Calculations on ordered W0.5Mo0.5Al5 in P312, #149 with EAM (force field) yield a shear modulus (VRH average) of 20.88 GPa, a Young's modulus (Voigt–Reuss–Hill average) of 56.93 GPa, an elastic modulus C11 of 107.7 GPa, an elastic modulus C12 of 60.98 GPa, an elastic modulus C13 of 45.22 GPa and an elastic modulus C33 of 106.8 GPa.
Calculations on ordered Mo0.5W0.5N in P-6m2, #187 (P-6m2 order with 25% unlike pairs) with WC yield a DOS within ~0.4 eV of EF of 0.572 states/eV per atom.
With HSE06@PBE, we obtain for K3TaNb2O9 in Cmmm, #65 a computed VBM–CBM gap of 3.58 eV.
With DFT (LDA), we obtain for Ag2Se in Pn-3m, #224 a volume of 28.0 Å³ per atom. When Ag2Se (P212121) is measured, the volume is 19.86 Å³/atom (290 K, diffraction).
With PET-OMAD-S+D3(BJ) (machine-learned potential), we obtain for ordered In0.375Sc0.625N in P3m1, #156 a volume of 13.4 Å³ per atom.
With DFT-PBE, we obtain for LuGa2AlO6 in R3, #146 a computed Eg (direct) of 3.464 eV.
With PBE+D4, we obtain for In3As2Sb in Cm, #8 a volume of 30.9 Å³ per atom.
With SevenNet-0 (machine-learned potential), we obtain for LaLuCu2O4 in C2/m, #12 an E_f of -2.40 eV per atom.
With DFT-PBEsol, we obtain for AgCuIn in R3m (remark: doubtful) a DOS within ~0.2 eV of EF of 0.315 states/eV per atom.
With PET-OMAD-S (machine-learned potential), we obtain for CaGa2As2 in R-3m, #166 (+2% uniaxial strain along [11-20]) a lowest Γ-point phonon frequency excluding acoustic modes (imaginary reported as negative) of 69.44 cm⁻¹.
Calculations on Ba2ZrPbO6 in I4/m, #87 with DFT (r2SCAN) yield an E_f of -2.83 eV per atom.
With DFT-PBE, we obtain for B20 RuGe in P213, #198 (remark: doubtful: the gap is so narrow that the bands may be crossed or inverted) a computed VBM–CBM gap of 0.14 eV. Experimentally, it has a band gap of 0.15 eV (B20 cubic, ceramic, electrical resistivity).
Calculations on face-centered cubic Cu with SCAN yield a DOS within ~0.2 eV of EF of 0.283 states/eV per atom, a mean Fermi speed of 11.46 10⁵ m/s, a shear modulus (VRH average) of 62.94 GPa, a Young's modulus (Voigt–Reuss–Hill average) of 167.9 GPa, an elastic modulus C11 of 219.6 GPa and an elastic modulus C12 of 143.3 GPa. When it is measured, the shear modulus is 45.5 GPa (polycrystal, 293 K), the Young's modulus is 117 GPa (hard temper), the C11 is 170.2 GPa (single crystal) and the C12 is 121.4 GPa (cubic, single crystal, 298 K).
With PET-OMat-S (machine-learned potential), we obtain for ordered Ta0.5Nb0.5P in Imm2, #44 an E_f of -0.95 eV per atom.
Calculations on Ba2SnRuO6 in P4/mmm, #123 with DFT (r2SCAN) (remark: doubtful: it includes the strain energy of another functional's geometry) yield an E_f of -2.27 eV per atom.
With r²SCAN+rVV10, we obtain for beta-ZrNI (-1% biaxial strain in the (0001) plane) a hole effective mass (harmonic mean over directions) of 0.600 m_0, a strain energy per atom of 3.126 meV per atom and a mean in-plane stress σ∥ (positive = tensile) of -2.296 GPa.
Calculations on Na2La2Si3O10 in I4/mmm, #139 (-2.4% biaxial strain in the (001) plane, other dimensions held) with DFT-PBEsol yield a computed VBM–CBM gap of 2.61 eV.
Calculations on HfSnCl8 in P2, #3 (-1.5% uniaxial strain along [100]) with PBE+D3(BJ) yield a volume of 27.1 Å³ per atom.
With DFT-PBEsol, we obtain for Mg5ZnO6 in Cmmm, #65 (-1% biaxial strain in the (001) plane) a lowest Γ-point phonon frequency excluding acoustic modes (imaginary reported as negative) of 165.6 cm⁻¹, an average high-frequency dielectric constant of 3.479 and a zero-frequency electronic refractive index (directional average) of 1.865.
With DFT-PBE, we obtain for Cu8O3S in P-42m, #111 an effective mass of electrons of 0.37 m_0.
Calculations on a 2D slab of FeScO2Cl2 with DFT-PBE (remark: not the ground state; doubtful) yield an E_vac − E_VBM of 6.86 eV.
Calculations on a 2D slab of Ta2PdS6 with DFT (LDA) yield an a-axis length of 3.210 Å, a lattice constant b of 17.87 Å, a mean nearest-neighbor separation of 2.379 Å, a thickness between the outermost atoms of 3.648 Å, a shortest S–neighbor distance in the first coordination shell of 2.314 Å and a maximum first-shell bond length around sulfur of 2.573 Å.
Calculations on Mn5O8 in C2/m, #12 (+1% biaxial strain in the (001) plane) with DFT-PBEsol (remark: doubtful: this method may have relaxed the cell to another structure than the given one) yield a maximum site-projected spin moment of 3.964 Bohr magnetons, a strain energy per atom of 1.193 meV per atom and a mean in-plane stress σ∥ (positive = tensile) of 2.201 GPa. In the lab, unstrained Mn5O8 (C2/m) shows an ordered moment of 2.4 μB (for Mn, 9 K, neutron powder diffraction).
Calculations on Mn3TeO6 in R-3, #148 (-1% biaxial strain in the (0001) plane) with MACE-MPA-0 (machine-learned potential) (remark: not the ground state) yield a strain energy per atom of 1.627 meV per atom and a mean in-plane stress σ∥ (positive = tensile) of -2.052 GPa.